First-principles data

crystal, space group, case, functional, remark, result, expt.
LiPdAl2, "Fm-3m, #225", -, DFT (PBEsol), -, mean density of states in a window of roughly ±0.2 eV centred on E_F 0.222 states/eV per atom; Fermi velocity averaged over the Fermi surface 10.75 10⁵ m/s, -
Li4ScCo3O8, R-3m, -, PBE+U, -, volume 8.7 Å^3/atom, -
TiWO5, "I4mm, #107", in the unit cell of SnWO5, vdW-DF-cx, doubtful, harmonic average of the effective mass of holes over crystal directions 1.565 m₀, -
CoPt3Cu3, Imm2, -, EAM (force field), -, K_0 173 GPa, -
Ti2CoCu, P4/mmm, -, PET-OMat-S (machine-learned potential), -, elastic modulus C44 38.02 GPa; Poisson's ratio (Voigt–Reuss–Hill average) 0.409; longitudinal wave speed c_L in a polycrystal 5.212 km/s; v_t (polycrystal) 2.048 km/s; Θ_D (elastic) 288.0 K, -
PbGeSiO6, "P2, #3", -, DFT (r2SCAN), -, m_e* 0.66 m₀, -
alpha-quartz SiO2, P3221, -, DFT (PBE), without LO-TO splitting, highest Γ-point phonon frequency 1138 cm-1, "highest zone-centre phonon 1157 cm⁻¹ (1.5 K, infrared reflectivity fit)"
spinel MgY2S4, "Fd-3m, #227", -, hybrid DFT (HSE06), -, calculated E_g^dir 2.778 eV, -
Sc2AlN3, I4/mmm, +1% uniaxial strain along [110], DFT (PBE), -, lowest optical phonon frequency at Γ (imaginary shown as negative) -90.14 cm-1, -
HgZnS2, P3m1, at 1 GPa, DFT (PBEsol), -, unit-cell parameter a 3.925 Å; c-axis length 6.558 Å; crystal density 6.264 g/cm3; average nearest-neighbor distance ⟨d_NN⟩ 2.366 Å; min. S–1NN distance 2.301 Å; distance from S to its farthest first-shell neighbor 2.509 Å, -
ReSSe, -, 2D sheet, PBEsol+SOC, -, mean density of states in a window of roughly ±0.2 eV centred on E_F 0.625 states/eV per atom, -
Al4P3As, "R3m, #160", -, HSEsol, -, calculated energy band gap 1.95 eV, -